Simulation summary

tetragonal Th3Si2 in P4/mbm was studied in r2SCANh, where its volume equals 25.7 Å^3/atom. Measurements on it find a volume of 25.50 Å³/atom (diffraction).
galena (PbS) in Fm-3m was studied in revTPSS, where its frequency of the q = 0 transverse optical mode equals 74.0 cm⁻¹. In the lab, it shows a zone-centre TO phonon of 67 cm⁻¹ (NaCl type, 77 K).
tetragonal Tl6SeI4 in P4/mnc (after r2SCAN+rVV10 structural relaxation) was studied in G0W0 from HSE06, where its calculated smallest valence-to-conduction band separation at the same k-point equals 2.55 eV. When it is measured, the band gap is 1.86 eV (tetragonal, direct).
Within r2SCAN+D4, cubic CeN in Fm-3m is found to have a unit cell dimension a of 5.063 Å. In the lab, it shows a = 5.01 Å (NaCl type, structure type probable).